Computed values

At the r²SCAN level, rocksalt PbTe (pressurized to 6 GPa) shows a volume per atom of 31.1 Å³ per atom. As measured, PbTe (Fm-3m) at ambient pressure has a volume of 33.36 Å³/atom (120 K, diffraction).
At the LDA level, ordered CdS₀.₂Te₀.₈ (R3m, No. 160) shows a volume per atom of 31.2 Å³ per atom.
At the PET-OMAD-S (machine-learned potential) level, A15 Mo₃Pt shows a volume per atom of 15.2 Å³ per atom. In the lab, it shows a volume of 15.50 Å³/atom (diffraction).
At the PBEsol level, ordered WTiSi₁.₅Ge₀.₅ (Pmm2, No. 25) shows a volume per atom of 14.6 Å³ per atom.
According to SevenNet-0 (machine-learned potential), ordered Ba₀.₅Sr₀.₅RuO₃ (Imm2, No. 44) has a volume per atom of 13.0 Å³ per atom.
According to PET-MAD-S 1.6 (machine-learned potential), C15 Laves phase TaV₂ (-1.5% [001] uniaxial strain) has a volume per atom of 14.8 Å³ per atom. Measurements on unstrained TaV2 (Fd-3m) find a volume of 15.29 Å³/atom (diffraction).
At the r²SCAN level, ordered Ga₀.₈Al₀.₂As (Imm2, No. 44) (+1.5% [010] uniaxial strain) shows a volume per atom of 23.0 Å³ per atom.
At the PET-OMat-S+D3(BJ) (machine-learned potential) level, CuPt-ordered In₀.₅Al₀.₅P (R3m, No. 160) (+0.75% [112̄0] uniaxial strain) shows a volume per atom of 22.8 Å³ per atom.
At the PBEsol level, AgCaGaSb₂ (P3m1, No. 156) (+2% (0001) biaxial strain) shows a volume per atom of 26.6 Å³ per atom.
According to PBE+D3(BJ), rocksalt BrNa has a volume per atom of 25.6 Å³ per atom. As measured, it has a volume of 26.65 Å³/atom (305 K, diffraction).
According to r²SCAN, 2H-GaSb has a volume per atom of 28.8 Å³ per atom.
At the PBEsol level, CTlZr₂ MAX phase shows a volume per atom of 18.0 Å³ per atom.
According to PBE, Co₂CuRu (P6̄m2, No. 187) has a volume per atom of 12.0 Å³ per atom.
At the PBEsol level, MoNSiV (R3m, No. 160) (pressurized to 1.5 GPa) shows a volume per atom of 11.4 Å³ per atom.
According to MACE-MPA-0 (machine-learned potential), Nb₇NiSi₈ (Pm, No. 6) has a volume per atom of 15.0 Å³ per atom.
At the PBE level, Co₆Ge₆Lu (P6/mmm, No. 191) shows a volume per atom of 13.4 Å³ per atom.